Computed values

| crystal | space group | system | expt. | theory | remark | result |
|---|---|---|---|---|---|---|
| K3BaSe2I | P4/mmm | - | - | B3LYP | - | theoretical Eg 2.05 eV |
| antifluorite Na2O | - | uniaxial strain ε = +2.4% along [111] | unstrained Na2O (Fm-3m): volume = 14.25 Å³/atom (diffraction) | GGA-PBE | - | volume 14.7 Å³/atom |
| Cs2GeCl3I3 | R3m | uniaxial [0001] strain of +1.5%, laterally clamped | - | GGA-PBEsol | - | energy relative to the unstrained structure 0.105 meV atom⁻¹; tension-positive uniaxial stress 0.247 GPa |
| ThOs2Si2 | I4/mmm | uniaxial strain ε = -1.5% along [001] | - | GGA-PBEsol | without LO-TO splitting | maximum zone-center phonon frequency (no LO-TO splitting) 422 1/cm |
| SnWO5 | Cc | -3% uniaxial strain along [010] | - | r²SCAN | doubtful | harmonic mean of the directional hole effective masses 7.173 mₑ |
| CdSnSe2 | P4mm | cell parameters taken from CdSnS2 | - | rev-vdW-DF2 | - | DOS near EF (about ±0.2 eV) 0.316 states/eV per atom; mean carrier speed at the Fermi energy 4.185 10⁵ m/s |
| VSnSe4 | - | two-dimensional (2D) nanosheet, biaxially strained in plane by +1.5% | - | GGA-PBE | - | avg. NN distance rNN 2.568 Å; thickness t measured between outermost atomic centres 3.083 Å; shortest bond length from Se to its first coordination sphere 2.514 Å; longest Se bond length in the first coordination shell 2.774 Å |
| W2Mo2BP | P21 | uniaxial strain ε = +1.5% along [100] | - | r²SCAN | - | volume 14.1 Å³/atom |
| HfZrS2Se2 | Cm | uniaxial strain ε = +0.75% along [001] | - | PBE+D3(BJ) | - | volume 23.1 Å³/atom |
| Pt2ZrGeN4 | Cm | - | - | optB88-vdW | - | formation energy 0.10 eV/atom |
| Sn4SiGe5 | Imm2 | +1.5% uniaxial strain along [010] | - | GFN1-xTB (tight binding) | - | volume 27.3 Å³/atom |
| LiBiHf2O6 | C2/m | (001)-plane biaxial strain: -1.6% | - | GGA-PBE | - | harmonic mean of the directional hole effective masses 2.132 mₑ; energy relative to the unstrained structure 3.754 meV atom⁻¹; avg. in-plane stress (+ = tension) -2.250 GPa |